C6H14CuO8 (P21/c): calculated and measured properties

Volume: calculated: r2SCAN+rVV10 8 Å³/atom | expt.: 8.71 Å³/atom (292 K, diffraction)